{"compound": "calomel (HgCl)", "method": "SCAN", "remark": "without LO-TO splitting", "top zone-centre optical mode [cm⁻¹]": 282, "lab value": "highest zone-centre phonon 270 cm⁻¹ (A1g symmetric Hg-Cl stretch, Raman)"}
{"compound": "covellite CuS", "space_group": "P63/mmc", "method": "HSE06+D3", "remark": "without LO-TO splitting", "top zone-centre optical mode [cm⁻¹]": 531, "lab value": "CuS (P63/mmc): highest zone-centre phonon 475 cm⁻¹ (film, Raman spectroscopy)"}
{"compound": "α-Li2IrO3", "space_group": "C2/m", "method": "PBE+D3", "remark": "without LO-TO splitting", "top zone-centre optical mode [cm⁻¹]": 618, "lab value": "highest zone-centre phonon 640 cm⁻¹ (powder, micro-Raman)"}
{"compound": "cubic TiSrO₃", "space_group": "Pm3̄m", "method": "vdW-DF-cx", "remark": "without LO-TO splitting", "top zone-centre optical mode [cm⁻¹]": 535, "lab value": "highest zone-centre phonon 546 cm⁻¹ (cubic perovskite, earlier experimental reports)"}
{"compound": "BiTeI", "space_group": "P3m1", "method": "r²SCAN", "remark": "without LO-TO splitting", "top zone-centre optical mode [cm⁻¹]": 150, "lab value": "highest zone-centre phonon 150 cm⁻¹ (trigonal layered ambient-pressure phase, single crystal, polarised Raman spectroscopy)"}
{"compound": "AlV₂C MAX phase", "method": "BEEF-vdW", "remark": "without LO-TO splitting", "top zone-centre optical mode [cm⁻¹]": 692}
{"compound": "T′-Nd2CuO4", "space_group": "I4/mmm", "method": "r2SCAN+rVV10", "remark": "without LO-TO splitting", "top zone-centre optical mode [cm⁻¹]": 520, "lab value": "highest zone-centre phonon 511 cm⁻¹ (tetragonal T' structure, single crystal, infrared reflectivity)"}
{"compound": "inverse spinel Fe₂MgO₄", "space_group": "Imma", "method": "HSEsol", "remark": "without LO-TO splitting", "top zone-centre optical mode [cm⁻¹]": 730}
{"compound": "wolframite-type MgWO4", "space_group": "P2/c", "method": "revPBE", "remark": "without LO-TO splitting", "top zone-centre optical mode [cm⁻¹]": 873, "lab value": "highest zone-centre phonon 916.8 cm⁻¹ (wolframite, 298 K, highest Raman-active mode, Ag; infrared modes not listed, Raman spectroscopy)"}
{"compound": "Ti₃GeC₂", "space_group": "P6₃/mmc", "method": "rVV10", "remark": "without LO-TO splitting", "top zone-centre optical mode [cm⁻¹]": 643, "lab value": "highest zone-centre phonon 664 cm⁻¹ (highest Raman-active mode, A1g, Raman spectroscopy)"}
{"compound": "B2 TlBr", "method": "PET-OMat, harmonic, on a structure that the potential relaxed and DFT didn't", "remark": "too near zero to be told from an imaginary frequency; without LO-TO splitting", "top zone-centre optical mode [cm⁻¹]": 15, "lab value": "zone-centre TO phonon 43 cm⁻¹ (table mostly at 300 K)"}
{"compound": "strontium hexaferrite (Fe₁₂SrO₁₉)", "method": "PBEsol, harmonic, on the crystal relaxed again in that", "remark": "relaxed again to a volume 10% smaller than its ground state's; without LO-TO splitting", "top zone-centre optical mode [cm⁻¹]": 634, "lab value": "Fe12SrO19 (hexagonal M-type hexaferrite, P63/mmc): highest zone-centre phonon 734 cm⁻¹ (film, 300 K, Raman)"}